First-principles data

vdW-DF-cx run on LiCu3O2 in R-3m, neutral Li vacancy (VLi), periodic cell with 24 atoms finished: computed width of the largest electronic gap close to EF = 1.295 eV, computed energy gap between occupied and unoccupied states = 0.000 eV
PW91 run on Ba3SrTaNbO9 in P3m1 finished: ΔHf = -3.06 eV atom⁻¹
PBE run on chalcopyrite LiInS2 in I-42d, Sb substituting for S, 25% Sb finished: net spin magnetization integrated over the cell = 1 Bohr magnetons, maximum site-projected spin moment = 0.285 Bohr magnetons
PBE+D3(BJ) run on ordered MoTe0.5S1.5 in Cm finished: mean spacing of neighbouring layers = 6.335 Å
MACE-MPA-0 (machine-learned potential) run on ordered Si0.25Ge0.75O2 in C2 finished: cell volume per atom = 15.9 A^3/atom
SevenNet-l3i5 (machine-learned potential) run on RhCo in P-6m2 finished: GH = 73.87 GPa, VRH-averaged elastic modulus E = 195.5 GPa, elastic tensor component C11 = 269.1 GPa, elastic tensor component C12 = 136.1 GPa, elastic tensor component C13 = 123.3 GPa, elastic tensor component C33 = 366.5 GPa
HSE06@PBE run on zinc-blende AlP (110) surface, 7.7 Å thick finished: computed energy gap = 2.12 eV [experiment: bulk AlP (F-43m): band gap = 2.45 eV (300 K, indirect)]
LDA run on In6AlP7 in I-4m2, neutral In vacancy (VIn) (site 2 of 3), periodic cell with 28 atoms finished: mean outward displacement of first-shell atoms from the defect site = -0.296 Å, largest displacement of a host atom = 0.320 Å
PBE run on Cd2Zn4S3Se3 in Cm finished: computed energy gap = 0.98 eV
optB86b-vdW run on face-centered cubic Pd, Ru substitutional (RuPd), 1 in every 27 substituted finished: electronic density of states near the Fermi level (within about 0.4 eV) = 1.594 states/eV per atom
PBEsol run on Mg3ZnO4 in R-3m, neutral Mg vacancy (site 2 of 2), 32-atom cell, from the pure elements finished: E_f = 8.35 eV
r²SCAN run on CdZn4S5 in R3m, (11-20) surface, 3.8 Å film (remark: doubtful: it includes the strain energy of another functional's geometry) finished: specific surface energy = 0.41 J m-2
HSE06@PBE run on ordered Ga0.4Al0.6P0.4As0.6 (010) surface in Cm, 4.0 Å thick finished: electron affinity χ = 3.43 eV
PET-OMAD-S (machine-learned potential) run on rock-salt KCl (001) surface, 15.6 Å thick finished: specific surface energy = 0.13 J m-2 [experiment: surface energy = 0.11 J/m² ((001) face, extrapolated to 0 K, cleavage or contact angle)]
revPBE+D3(BJ) run on Bi2Sb2S3Te2Se in Cm, sheet, 1 layer finished: computed energy gap = 0.83 eV
PBE+D3(BJ) run on 6R-TaSe2, two-dimensional structure, 1 ML finished: ΔHf = -0.66 eV atom⁻¹
LDA run on La2NiSi3 (11-20) surface in P-6m2, 4.0 Å thick finished: work function = 4.01 eV
vdW-DF run on Li4MgHg2Ge in R3m, neutral Li vacancy (next to 3 Ge, 4 Hg, 4 Li and 3 Mg), 32-atom cell, from the pure elements (remark: doubtful: it includes the strain energy of another functional's geometry) finished: E_f = 0.85 eV
PBE run on Ni3Sn (100) surface in Pmmn, 6.4 Å thick finished: mean nearest-neighbour distance = 2.569 Å, film thickness t from the outermost nuclear positions = 4.555 Å, minimum distance between any two atoms = 2.537 Å
PBEsol run on AlIn2Ga3As6 (10-10) surface in P31m, 12.3 Å thick finished: VBM depth below vacuum = 4.99 eV
LDA run on ordered Ta0.5Nb0.5SSe in P3m1, substitutional Br impurity at the Se site (BrSe) (site 1 of 4), with 8.33% bromine (remark: doubtful) finished: electronic density of states near the Fermi level (within about 0.4 eV) = 0.658 states/eV per atom
LDA run on CoAl3 in P4/mmm, neutral Al vacancy (VAl) (13-fold site), 32-atom supercell, Co-rich conditions finished: E_f = 1.75 eV
HSE06@PBE run on beta-Li3PO4 in Pmn21, F substituting for O (site 2 of 3), 1 in 16 (remark: doubtful) finished: computed width of the largest electronic gap close to EF = 2.776 eV [experiment: undoped Li3PO4 (Pnma): optical gap = 8.37 eV (single crystal, 78 K, optical absorption edge at K = 100 cm-1)]
EAM (force field) run on Cu2Al3 (0001) surface in P-3m1, 10.1 Å thick finished: specific surface energy = 0.99 J m-2
PBEsol run on Ta in Im-3m, Zr substituting for Ta, 1 in 32 finished: lattice parameter along the a axis = 3.286 Å, average distance from the dopant site to its 8 nearest neighbors = 2.888 Å, lattice volume change on a per-atom basis = 0.581 %
PET-OMat-S (machine-learned potential) run on HfZrSe4 in R-3m finished: ΔHf = -1.00 eV atom⁻¹
HSE06 run on Sr3P4 (010) surface in Fdd2, 8.6 Å thick finished: electron affinity χ = 1.82 eV
PW91 run on ordered PdSi0.75Ge0.25 in R3 (remark: doubtful: it includes the strain energy of another functional's geometry) finished: ΔHf = -0.33 eV atom⁻¹
revTPSS run on Ti2HfCN2 in P3m1, W substituting for Hf, 1 in 4 finished: electronic density of states near the Fermi level (within about 0.4 eV) = 0.365 states/eV per atom
PBE run on La, (0001) film, about 9 Å thick, with Sm for the outermost La finished: work function = 2.86 eV
PBEsol run on Nb3CN2 (001) surface in Immm, 9.4 Å thick finished: computed energy gap = 0.00 eV
r²SCAN run on Ni2SiGe in Pmc21, (010) surface, 17.0 Å film finished: work function = 4.36 eV